First-principles data

formula, symmetry, case, method, remark, mean atomic volume [Å^3/atom], observed
elemental selenium, Pm3̄m, under 1 GPa, MACE-MPA-0 (machine-learned potential), -, 23.1, "Se (P21/c) at ambient pressure: volume = 29.81 Å³/atom (299 K, diffraction)"
In₄P₂AsSb, Cm, -, GFN1-xTB (tight binding), -, 28.6, -
B2 AuMg, Pm-3m, -, MS2, -, 17.3, volume = 17.48 Å³/atom (diffraction)
Al₂ScYO₆, P3̄m1, under biaxial strain of +1% in the (101̄0) plane, DFT-PBE, -, 11.4, -
ScMg₄Ca, P6̄m2, -, DFT-PBEsol, -, 25.1, -
In₂PAs, P3m1, -, DFT-r2SCAN, -, 27.0, -
Ca₄Cd₄As₃PCl₄, P6̄m2, under biaxial strain of +0.5% in the (0001) plane, DFT-PBE, -, 29.1, -
In3Ga2As5, I-4m2, -1% biaxial strain in the (100) plane, DFT-PBE, -, 26.9, -
carbon dioxide, P3₂21, under 5 GPa, DFT-PBEsol, -, 7.0, "CO2 (Pa-3) at ambient pressure: volume = 14.82 Å³/atom (150 K, diffraction)"
ReMoW₂Te₈, Pm, under 6 GPa, PBE+D3(BJ), -, 22.4, -
Al₄SeS₃, P6̄m2, -, PBE+D3(BJ), -, 22.2, -
TiO2(B), C2/m, -, DFT-PBE, -, 12.2, TiO2 (P42/mnm): volume = 10.39 Å³/atom (diffraction)
Al₂ScBN₄, Cm, -, PET-MAD-S 1.6+D3(BJ) (machine-learned potential), -, 9.0, -
TiNbN₂, P6̄m2, -, MS2, -, 10.3, -
Sn₂GeSi, Pmm2, -, SCAN, -, 27.8, -
mercury oxide, F4̄3m, -, MACE-MPA-0+D3(BJ) (machine-learned potential), -, 18.3, HgO (Imm2): volume = 16.13 Å³/atom (diffraction)
GeSi₅, I4̄m2, under 4 GPa, Tersoff (force field), -, 19.7, -
VTi₃C₂N₂, R3̄m, -, PET-OMAD-S (machine-learned potential), -, 9.3, -
GaInSeTe, Cm, -, DFT-PBEsol, -, 24.6, -
Ti2HgN2, P4mm, -, MACE-MPA-0 (machine-learned potential), -, 17.1, -
NbTiSr₂O₆, I4/m, "ε_[100] = +2%, uniaxial", DFT-PBEsol, -, 12.5, -
α-gallia, R3̄c, -, GFN1-xTB (tight binding), -, 10.4, "Ga2O3 (C2/m): volume = 10.44 Å³/atom (273 K, diffraction)"
HgPbSeTe, P4/mmm, under 2 GPa, PET-OMAD-S (machine-learned potential), -, 27.2, -
theta-CuAl₂, -, under biaxial strain of +2% in the (001) plane, EAM (force field), -, 15.1, unstrained CuAl2 (I4/mcm): volume = 14.96 Å³/atom (diffraction)
PtRh, P4/mmm, -, optB88-vdW, -, 15.0, -
TiZrHf₂S₈, P4̄2m, under 7.5 GPa, DFT-PBE, -, 18.8, -
orthorhombic nickel monosilicide, Pnma, under 1.5 GPa, PET-OMAD-S (machine-learned potential), -, 11.7, NiSi (Pnma) at ambient pressure: volume = 12.10 Å³/atom (diffraction)
Pb₄SeTe₃, R3̄m, "ε_[112̄0] = +3%, uniaxial", GFN1-xTB (tight binding), -, 29.2, -
Hf3S4Se2, P-3m1, -, DFT (LDA), -, 21.5, -
stannic bromide, P2₁/c, under 6 GPa, r²SCAN+D3(BJ), -, 27.3, SnBr4 (P21/c) at ambient pressure: volume = 38.96 Å³/atom (diffraction)
RuPbO₃, R3m, -, WC, not the ground state, 12.4, -
niobium monophosphide, Fm3̄m, -, DFT-PBEsol, -, 15.8, -